[GW (G0W0 from PBE)] zinc-blende CdTe (F-43m): computed energy gap = 1.5 eV [experiment: band gap 1.47 eV (direct)]
[SCAN] hexagonal Lu2MoN2O2 (P-6m2): computed energy gap = 0.0 eV
[GGA-PBEsol] defect chalcopyrite HgGa2S4 (I-4), (001)-plane biaxial strain: +1%: computed energy gap = 1.6 eV [experiment: unstrained HgGa2S4 (defect chalcopyrite, I-4): band gap 2.84 eV (298 K)]
[HSE06@PBE] monoclinic Tl2Na3Ag3Se4 (Cm): computed energy gap = 1.7 eV
[HSE03] tetragonal KTi2TaO6 (P4mm), P = 10 GPa (remark: not the ground state): computed energy gap = 0.0 eV
[rSCAN] NiBr2, sheet: computed energy gap = 1.7 eV
[TPSS] trigonal LiNiSSe (P3m1): computed energy gap = 0.0 eV
[HSE06@PBE] tetragonal Ga2PSb (P-4m2), P-4m2 ordering, 17% unlike pairs: computed energy gap = 0.8 eV
[HSE06] CuZrWO6 (P42nm) (remark: doubtful: the step to a band edge, which was taken from another method's bands, may not hold here): computed energy gap = 2.7 eV
[revTPSS] orthorhombic Co2InNi (Cmmm), in the Co2PdNi lattice: computed energy gap = 0.0 eV
[GGA-PBE] IrPtCu6 (P-6m2): computed energy gap = 0.0 eV
[r²SCAN] monoclinic CrTi2VC4 (C2/m): computed energy gap = 0.0 eV
[GGA-PBE] rhombohedral Cr3FeO6 (R3), (0001)-plane biaxial strain: -3%: computed energy gap = 0.2 eV
[PBE0] 2H-WTe2: computed energy gap = 1.9 eV [experiment: WTe2 (Pmn21): band gap 0.07 eV (nanostructure, 1 layer, micro-focus laser ARPES at 30-40 K)]
[PBEsol+D3(BJ)] orthorhombic AgCuS (Cmcm) (remark: doubtful: it relaxed to a cell whose proportions differ from the given one's by over 8%): computed energy gap = 0.5 eV [experiment: AgCuS (room-temperature orthorhombic (beta), Cmc21): band gap 1.25 eV (powder, 300 K, diffuse reflectance)]
[HSE06] tetragonal HfTiO4 (I-4m2): computed energy gap = 3.8 eV [experiment: HfTiO4 (orthorhombic, Pbcn): optical gap 3.42 eV (film, annealed, indirect allowed transition, XPS Hf:Ti 0.38:0.62, optical absorption)]
[HSE06] rhombohedral BiSbTe3 (R3m): computed energy gap = 0.4 eV
[GGA-PBE] tetragonal PdF2 (P4_2/mnm), in the CoF2 lattice: computed energy gap = 0.0 eV
[GGA-PBE] IrPtNi2Si4 (Pm): computed energy gap = 0.0 eV
[HSE06] tetragonal SnSi2Ge3 (I-4m2): computed energy gap = 0.7 eV
[HSE06@PBE] orthorhombic KLaZr2O6 (Pmma), (001)-plane biaxial strain: +1.5%: computed energy gap = 5.2 eV
[r²SCAN] ReWTe3S, 2D sheet: computed energy gap = 0.0 eV
[GGA-PBE] SnGe2Se3 (Cm): computed energy gap = 0.2 eV
[PBE0] orthorhombic AlB3N4 (Imm2), P = 2 GPa: computed energy gap = 4.4 eV